{"compound": "In2AlGa5As8", "space_group": "Cm", "method": "DFT-r2SCAN", "calculated band gap [eV]": 0.52}
{"compound": "(001) rutile ruthenium dioxide surface", "system": "t_film = 4.6 Å", "experimental value": "bulk RuO2 (rutile, P42/mnm): band gap 0 eV (metallic, no gap)", "method": "DFT (LDA)", "calculated band gap [eV]": 0.00}
{"compound": "Zn3Ga2O6", "space_group": "Cm", "method": "DFT-HSE06", "calculated band gap [eV]": 2.58}
{"compound": "(0001) A7 antimony surface", "system": "t_film = 14.7 Å", "experimental value": "bulk Sb (amorphous): band gap 0.1 eV", "method": "PBEsol+SOC", "calculated band gap [eV]": 0.00}
{"compound": "WMoTe4", "space_group": "Cm", "method": "DFT-HSE06", "calculated band gap [eV]": 1.12}
{"compound": "InGaTe5", "space_group": "I-4", "method": "DFT-PBEsol", "calculated band gap [eV]": 0.76}
{"compound": "SiGe2N4", "space_group": "P2_1/m", "method": "HSE06@PBE", "calculated band gap [eV]": 4.40}
{"compound": "(110) B2 TiOs surface", "space_group": "Pm-3m", "system": "t_film = 8.7 Å", "experimental value": "bulk TiOs (B2, Pm-3m): band gap 0 eV (a metal, no gap)", "method": "DFT-PBEsol", "calculated band gap [eV]": 0.00}
{"compound": "NbW3Si3Ge", "space_group": "Pmm2", "method": "rSCAN", "calculated band gap [eV]": 0.00}
{"compound": "B2 AgSc", "space_group": "Pm-3m", "system": "(110) surface, 12.0 Å film", "method": "WC", "calculated band gap [eV]": 0.00}
{"compound": "tantalum pentoxide", "space_group": "Pmmn", "experimental value": "Ta2O5 (phase not stated): band gap 4.0 eV (n-type)", "method": "HSE06@PBE", "calculated band gap [eV]": 4.09}
{"compound": "GeS", "space_group": "R3m", "system": "sheet, 3 layers", "experimental value": "GeS (Pnma): band gap 1.6 eV (nanostructure, 60 layers, absorption edge)", "method": "DFT (LDA)", "calculated band gap [eV]": 0.53}
{"compound": "(11-20) ScTlSe2 surface", "space_group": "R-3m", "system": "t_film = 7.8 Å", "method": "DFT-PBEsol", "calculated band gap [eV]": 1.27}
{"compound": "chalcopyrite copper indium sulfide", "space_group": "I-42d", "experimental value": "band gap 1.5 eV (chalcopyrite)", "method": "PBE+D4", "calculated band gap [eV]": 0.00}
{"compound": "Mg2ZnO3", "space_group": "P-3m1", "system": "(11-20) surface, 7.5 Å film", "method": "DFT-HSE06", "calculated band gap [eV]": 2.70}
{"compound": "rocksalt silver chloride", "space_group": "Fm-3m", "experimental value": "band gap 3.2 eV (indirect)", "method": "DFT-HSE06", "calculated band gap [eV]": 2.43}